Calculated properties

formula & space group & case & method & remark & result & observed \\
\hline
clean Pt(111) & - & dicarbonyl(methylcyclopentadienyl)(nitrosyl)molybdenum adsorbed, 1.07 nm² cell & optB88-vdW//r²SCAN+rVV10 & not checked against measurements; its electronic state is in doubt & molecular adsorption energy (negative if bound) -2.74 eV & - \\
Re & P63/mmc, #194 & Ru_Re at the (0001) I2 stacking fault & RPBE on r²SCAN geometries & not checked against measurements & segregation energy (on the site nearest the fault plane, negative if bound) 0.136 eV; segregation energy (on the lowest site near the fault, negative if bound) -0.017 eV & - \\
aqueous reaction with reactants S(O)2(OH)(OOH) and SiH(SiH3)3 and products H2SO4 and Si(OH)(SiH3)3 & - & undissociated molecules at 1 mol/L in pure water, no explicit solvent & r²SCAN-D4/SMD//B3LYP-D4 & checked against only a few measurements & Gibbs energy of reaction at 25 °C -402.3 kJ/mol & - \\
Al3 Ta1 & I4/mmm, #139 & oxygen interstitial, D022 structure & GGA-PBEsol & not checked against measurements & formation energy relative to that of O's most stable site (extreme Al-rich limit, where a native defect costs no energy) 1.89 eV; formation energy relative to that of O's most stable site (extreme Ta-rich limit, where a native defect costs no energy) 0.00 eV; formation energy relative to that of O's most stable site (chemical potentials midway between their two extremes) 0.76 eV & - \\
reactant complex of the gas-phase ligand exchange Ti(N(CH3)2)4 + AlH3 → TiH(N(CH3)2)3 + AlH2(N(CH3)2) & - & singlet & ωB97X-D3(BJ) & - & entropy at 298 K and 1 bar relative to the separated reactants -174.8 J/(mol K); total Hirshfeld charge on the first reactant's atoms 0.33 e & - \\
low quartz (SiO2) & - & pair made of an oxygen self-interstitial and zirconium substituting for silicon, charge -2, C1 symmetry, atom: the defect's O, with 1 Si and 1 Zr as neighbours & RPBE at r²SCAN's lattice & further local modes may be missing & single-atom (Einstein) wavenumber (stiffest axis, with all other atoms held) 775 cm-1 & - \\
TeH + F⁺ + 2e⁻ channel in the electron ionization of gas-phase TeHF & - & - & B2GP-PLYP-D3(BJ)//ωB97X-D3(BJ) & not checked against measurements & thermochemical threshold energy at 0 K 20.68 eV & - \\
polar o-ZrO2 with 3.12% of the cations replaced by Mg and 1.56% of the O sites left vacant as compensation & - & (111) film at -1% biaxial strain, one quasi-random Zr31MgO63 cell, uniform polarization reversal with oxygen crossing the cation planes, through Pbcm & HSE06 on r²SCAN+rVV10 geometries & not checked against measurements & switching barrier 150.2 meV per formula unit & - \\
a-InGaZnO4 (low density, 5.53 g/cc) & - & In atom (neighbours O at 2.07, 2.14, 2.17 and 2.30 Å; H at 1.82 Å; nearest metal Ga at 2.96 Å; 1.82 Å from the defect) at an O vacancy holding one H (charge +1; as H on metal; the missing O was bonded to 2 In and 1 Ga; nearest metals In at 2.1 Å, In at 2.2 Å, Ga at 2.9 Å, Zn at 3.8 Å and Zn at 4.1 Å) & r2SCAN meta-GGA & not checked against measurements; a learned potential made the glass; without the cell's charged background, about 0.2 eV higher per unit of positive charge; with the core hole its sign may differ & initial-state In 1s binding-energy shift (relative to its element's mean in the defect-free film) 0.73 eV; initial-state In 1s binding-energy shift (relative to the same atom without the defect) 0.39 eV & - \\
CuCp adsorbed on Al-terminated θ-CuAl2(001) & - & - & rev-vdW-DF2 & - & net Bader charge on the adsorbate -1.13 e; work function change on adsorption (one adsorbate per 1.46 nm²) -0.08 eV; highest harmonic wavenumber of the adsorbate 3153 cm-1 & - \\
reaction Al(EtCp)(CH3)2* → Al(EtCp)(CH3)* + CH3* on Al-terminated RuAl(100) & - & - & r²SCAN+rVV10//rev-vdW-DF2 & this method puts whole depositions too far uphill & reaction energy (each species adsorbed separately) 0.22 eV & - \\
La4B2CI5 & C2/m & r2SCAN structure, axes b < c < a & r²SCAN+SOC + Boltzmann transport with a constant relaxation time & the same calculation in r2SCAN missed its lab check on Hall coefficients for a constant mean free path; without dispersion, so weakly bound layers or chains may lie too far apart; a component's sign depends on the scattering that is assumed; so anisotropic that a polycrystal's value can lie far from the mean; numerically unsure, as it hardly conducts in one direction & ordinary weak-field Hall coefficient at 295 K (negative if electron-like) (averaged over directions) -379 ×10⁻¹⁰ m³/C & - \\
dissociation of adsorbed CH2CHC into adsorbed CHCHC and adsorbed H on the Si-terminated (021) surface of C49-TiSi2 (indexed with a < c < b) & - & - & rev-vdW-DF2 & - & C-H distance in the transition state (breaking bond) 1.55 Å; magnitude of the transition state's imaginary frequency (rigid slab) 1035 cm-1; net Bader charge on the adsorbate in the transition state -2.11 e; zero-point correction to the forward barrier -0.16 eV & - \\
pseudomorphic Pd on a MoS2 monolayer & - & - & r²SCAN+rVV10 & this method missed its lab check on wetting & binding energy per atom of the first monolayer against free atoms (positive if bound) 3.15 eV & - \\
cubic BAs & F-43m, #216 & boron vacancy defect, net spin 2 μB at charge -1 and 1 μB at charge -2 & HSE06 hybrid DFT & the spin is unsure & mass-weighted displacement ΔQ between the charge states (-1/-2) 2.35 amu^½ Å; largest displacement of an atom between the charge states (-1/-2) 0.13 Å & - \\
amorphous In-Ga-Zn-O (In:Ga:Zn = 10:1:1) & - & O atom (bonded to 2 In and 2 Zn; 3.74 Å from the defect) at an O vacancy holding one H (charge +1; as H on metal; the missing O was bonded to 2 In, 1 Ga and 1 Zn; nearest metals In at 2.1 Å, Zn at 2.2 Å, In at 2.2 Å, Ga at 2.4 Å and In at 3.6 Å) & r2SCAN meta-GGA & not checked against measurements; a learned potential made the glass; without the cell's charged background, about 0.2 eV higher per unit of positive charge; with the core hole its sign may differ & initial-state O 1s binding-energy shift (relative to its element's mean in the defect-free film) -0.51 eV; initial-state O 1s binding-energy shift (relative to the same atom without the defect) 0.03 eV & - \\
free pair of neutral titanium and tungsten atoms & - & lowest electronic state found, spin-unrestricted & scalar-relativistic r²SCAN & spin-contaminated, so the true ground state's may differ & net number of unpaired spins (1.8 Å apart) 0.00 & - \\
one adsorbed Cu atom at an A-type step (square, {100}-like step face) on Cu(111) & - & - & RPBE & the same calculation in r2SCAN+rVV10 missed its lab check on metal adatoms & adsorption energy at the step's foot, from the free atom (negative if bound) -2.805 eV & - \\
transition structure for forming Zn(C2H4)(C2H5) and H2O from Zn(C2H5)2 and OH by gas-phase abstraction & - & doublet path & ωB97X-D3(BJ) & - & magnitude of the imaginary frequency 1286 cm-1; Zn-O distance (additional bond between the two reactants) 1.97 Å; Zn-O Mayer bond order (additional bond between the two reactants) 0.52; total Hirshfeld charge on the first reactant's atoms 0.18 e; net spin population on the first reactant's atoms 0.89 & - \\
C1 W2 & P-31m, #162 & cobalt substituting for carbon, the lowest of the inequivalent sites & r2SCAN meta-GGA & - & Bader charge of Co -0.69 e; magnetic moment of Co 0.0 μB; relaxation volume 8.5 Å³; shortest Co-W distance 2.21 Å & - \\
the gas-phase dissociation Al(vinyl)Cl⁺ → AlCl⁺ + C2H3 & - & - & ωB97M-V//ωB97X-D3(BJ) & not checked against measurements & dissociation energy at 0 K 4.08 eV & - \\
the reaction MoO2(CH3)Cl* + H* → MoO2Cl* + CH4* on Mo(321) & - & - & r²SCAN+rVV10//rev-vdW-DF2 & the same calculation in rev-vdW-DF2 missed its lab check; the saddle is only one stage's, and another may be higher; DFT didn't follow the whole path & activation barrier from the separately adsorbed reactants 1.40 eV & - \\
clean Ru(0001) & - & reaction Ru(tmm)(CO)3 → Ru(tmm)(CO)2* + CO* (Ru(tmm)(CO)3 = tricarbonyl(trimethylenemethane)ruthenium) at a full inhibitor layer of acetic acid (bound by AcOH → C2H3O2* + ½ H2; 7.6 per nm²), 1.57 nm² cell & r²SCAN+rVV10 & not checked against measurements; a surface atom is drawn up, over an unknown barrier; from a constrained structure, not a true saddle; its electronic state is in doubt; other bonds change too & transition-state energy (relative to the separated reactants) 5.70 eV; activation barrier (from the adsorbed state) 6.09 eV; shift of the transition-state energy by the inhibitor (inhibited less uninhibited surface, each at its best site) 9.64 eV & - \\
the gas-phase dissociation GaCl2(OtBu) → GaCl2 + OtBu & - & - & r²SCAN-D4//ωB97X-D3(BJ) & not checked against measurements & bond dissociation energy at 0 K 3.53 eV & - \\
reaction SiCl* + H* → HCl* + Si* on Co/Si-terminated CoSi(100) precovered with 16.2 Si per nm² & - & 1.17 nm² cell & optB88-vdW//rev-vdW-DF2 & the same calculation in rev-vdW-DF2 missed its lab check on clean surfaces' barriers; the surface itself rearranges; the layer rearranges into a lower form than its reference; the barrier may be far too high, as the path may not begin at the reactant's lowest pose; the layer is metastable & reverse activation barrier from the separately adsorbed products 1.16 eV & - \\
C36 NbZn2 & - & - & r2SCAN meta-GGA & - & lattice constant a 5.017 Å; lattice constant c 16.216 Å & a = 5.05, c = 16.32 Å (diffraction) \\
NH2/NH-terminated amorphous Si3N4 (4.3 NH2/nm², 4.3 NH/nm²) & - & reaction N-H* + Hf(MeCp)2Me2 → N-Hf(MeCp)2Me* + CH4 (Hf(MeCp)2Me2 = dimethylbis(methylcyclopentadienyl)hafnium), 2.33 nm² cell, gas at 10 Pa & transition-state theory on r²SCAN+rVV10 & this method missed its lab check on sticking probabilities; its edge-sharing tetrahedra may be unusually reactive; one patch of a glass that a learned potential made; the slab has a lower form & Arrhenius activation energy of the reaction from the adsorbed state (250 °C) 0.95 eV; log10 of the prefactor of the reaction from the adsorbed state in s⁻¹ (250 °C) 10.8; log10 of the rate constant of the reaction from the adsorbed state in s⁻¹ (250 °C) 1.6; log10 of the reverse rate constant in s⁻¹ (250 °C) -11.6; log10 of the reaction probability per collision (250 °C) -8.7 & - \\
tetragonal (P42/nmc) HfO2 doped with 18.8 at.% Sn (cation basis) & - & stress-free, one quasi-random Hf26Sn6O64 cell & r²SCAN+rVV10 & not checked against measurements; the tetragonal cell is distorted, and is tetragonal only on average & Hill bulk modulus 179 GPa; Hill shear modulus 52 GPa & - \\
clean m-HfO2(-111) & - & one impact of a neutral 25 eV Ar atom, incident along the normal, aimed at a point 0.1 Å from the highest atom, which is O, on a line that passes 0.10 Å from O at the top and 1.82 Å from Hf 0.9 Å below the top, slab at 0 K & r²SCAN molecular dynamics & one trajectory, not a mean & greatest depth of the Ar (below the host's highest atom, negative above it) -0.59 Å; closest approach of the projectile to any Hf atom 2.55 Å; closest approach of the projectile to any O atom 1.58 Å; greatest recoil energy of any of the slab's O atoms 7.93 eV; greatest recoil energy of any of the slab's Hf atoms 3.03 eV & - \\
the reaction CHNC(CH3)NC* → CNC(CH3)NC* + H* on Rh(111) & - & - & RPBE//rev-vdW-DF2 & no saddle, as the path falls straight to the products & energy of the proposed path's top above the adsorbed reactant 0.54 eV & - \\
unsupported (100) nanosheet comprising 6 cationic layers of orthorhombic Pca21-Hf0.5Zr0.5O2 & - & polar axis c, Hf and Zr in alternate planes, bare & r²SCAN on r²SCAN+rVV10 geometries & not checked against measurements & surface energy (mean of both faces) 1.6 J/m2; energy relative to the bulk monoclinic (P21/c) phase 479.6 meV per cation; energy of the crystal that it was cut from relative to the bulk monoclinic (P21/c) phase 54.6 meV per cation; vacuum level at the polarization's positive face minus that at its negative face -0.20 eV & - \\
amorphous In-Ga-O with In:Ga = 1:1 & - & O atom (bonded to 3 In and 1 Ga at 1.86 to 2.35 Å), defect-free, quenched sample 4 & LAK on r²SCAN geometries & such values missed their lab check; a learned potential made the glass & quadrupole coupling C_Q of ¹⁷O 3.77 MHz & - \\